Calculated properties

| Crystal | Symmetry | System | Method | Remark | Result | measured |
|---|---|---|---|---|---|---|
| ordered InP₀.₇₅As₀.₂₅ | Amm2 | +2% uniaxial strain along [001], other dimensions held | PBEsol | - | E_strained − E_unstrained 2.847 meV atom⁻¹; uniaxial stress σ (positive in tension) 1.764 GPa | - |
| Mg2CdSbCl3 | P4/mmm | on the lattice of Mg2CdAsCl3 | PBE | - | computed band gap E_g 0.00 eV | - |
| potassium chromium titanium fluoride (KCr₂TiF₁₁) | C2/m | - | r2SCAN | - | net magnetization 0.40 Bohr magnetons per atom | - |
| scandium gallium aluminum nitride (Sc₂GaAl₃N₆) | Cm | - | PBE | - | computed direct gap E_g,dir 3.063 eV | - |
| zirconium titanium molybdenum silicide (Zr₂TiMoSi₈) | P2 | - | PET-OMat-S (machine-learned potential) | - | lowest zone-centre optic mode frequency (negative when imaginary) 158.1 cm-1 | - |
| hafnium cobalt boride (HfCoB) | P6̄2m | - | optB88-vdW | - | formation energy from the elements -0.71 eV/atom | - |
| sodium copper oxide (NaCu₇O₄) | P2/m | - | B3LYP | - | computed direct gap E_g,dir 2.618 eV | - |
| Li₂GeWO₆ | P4/m | - | PET-MAD-S 1.6 (machine-learned potential) | - | V/N 10.1 A^3/atom | - |
| CdS (cadmium sulfide) | P6₃mc | - | r2SCAN | - | V/N 25.4 A^3/atom | CdS (F-43m): volume = 24.81 Å³/atom (diffraction) |
| Nb2ZrMoO8 | Pmm2 | +1.5% uniaxial strain along [010] | PBEsol | - | V/N 10.3 A^3/atom | - |
| BaMgC₂O₆ | R3̄m | +1.5% biaxial strain in the (10-10) plane | HSE06@PBE | - | computed direct gap E_g,dir 6.232 eV | - |
| CaNi2F8 | I422 | - | r2SCAN | - | net magnetization 0.18 Bohr magnetons per atom | - |
| ZrGeTe₄ | Cmc2₁ | -1.2% uniaxial strain along [001] | PBE+D3(BJ) | - | E_strained − E_unstrained 0.998 meV atom⁻¹; uniaxial stress σ (positive in tension) -0.907 GPa | - |
| cadmium zinc gallium oxide (CdZn₂Ga₂O₆) | R3m | - | MACE-MPA-0+D3(BJ) (machine-learned potential) | - | formation energy from the elements -1.67 eV/atom | - |
| ordered GaTe₀.₂₅Se₀.₇₅ | P3̄m1 | P-3m1 order with 17% unlike pairs | r2SCAN+D4 | doubtful: it includes the strain energy of another functional's geometry | formation energy from the elements -0.59 eV/atom | - |
| magnesium copper oxide (MgCu₃O₄) | P3m1 | - | PBEsol | - | V/N 11.3 A^3/atom | - |
| yttrium cadmium selenide (Y₂CdSe₄) | Fd3̄m | at 2 GPa | RPBE | - | m_e* 0.17 m₀ | - |
| titanium platinum silicide (TiPtSi) | Pnma | +3% biaxial strain in the (001) plane | MACE-MPA-0 (machine-learned potential) | - | V/N 15.6 A^3/atom | - |
| Ni₂AuIn₃ intermetallic | Cccm | at 7.5 GPa | PBEsol | - | longest Au bond length in the first coordination shell 2.688 Å; relative volume variation -5.557 % | - |
| SnSi3C2Ge2 | Pmm2 | +1.6% biaxial strain in the (001) plane | r2SCAN | - | V/N 16.5 A^3/atom | - |
| 4H-silicon carbide | P6₃mc | started as P63mc | SevenNet-0 (machine-learned potential) | - | formation energy from the elements -0.28 eV/atom | formation enthalpy = -66.6 kJ/mol (4H) |
| zinc blende ZnS | F-43m | -2% biaxial strain in the (001) plane | LDA | - | ε(0) 8.6 | unstrained ZnS (sphalerite, F-43m): static permittivity = 8.3 (at 10^12 Hz) |
| β′-AuZn | - | - | r2SCAN | without LO-TO splitting | highest-frequency Γ mode without LO–TO splitting 136 cm-1 | - |
| potassium gold sulfide (KAuS₅) | Ibam | +2.4% shear strain between [010] and [001] | HSE06@PBE | - | computed direct gap E_g,dir 2.702 eV | - |
| In₂TeP | Imma | - | r2SCAN+D3(BJ) | - | longest P bond length in the first coordination shell 2.688 Å | - |
| BaHfInSi2 | Cmmm | at 1 GPa | PET-MAD-S 1.6 (machine-learned potential) | - | V/N 23.7 A^3/atom | - |
| MgCdCl4 | - | sheet, on the lattice of MgZnCl4 | HSE06 | - | ionization energy 8.69 eV | - |
| Ba₂SO | P4/mmm | - | HSE06@PBE | - | computed band gap E_g 3.03 eV | - |
| barium calcium titanium oxide (Ba₂CaTi₃O₉) | P3̄m1 | - | MACE-MPA-0+D3(BJ) (machine-learned potential) | - | formation energy from the elements -3.31 eV/atom | - |
| TeO₂Se | P4/mmm | - | SCAN | - | density of states within about 0.2 eV of the Fermi energy 0.751 states/eV per atom; ⟨v_F⟩ 3.828 10⁵ m/s | - |
| ferroelectric lithium tantalate | - | +2.4% biaxial strain in the (11-20) plane | PBEsol | - | lattice constant a 5.220 Å; unit-cell edge length c 14.11 Å; theoretical density 7.197 g/cm³; average nearest-neighbor distance ⟨d_NN⟩ 1.946 Å; shortest Li–X distance (X in the first shell) 2.054 Å; longest Li bond length in the first coordination shell 2.318 Å | unstrained LiTaO3 (R3c): density = 7.43 g/cm³; unstrained LiTaO3 (rhombohedral, R3c): a = 5.153, c = 13.755 Å |
| ordered Na₀.₅Li₀.₅TaO₃ | Pmm2 | - | MACE-MPA-0 (machine-learned potential) | - | lowest zone-centre optic mode frequency (negative when imaginary) 66.21 cm-1 | - |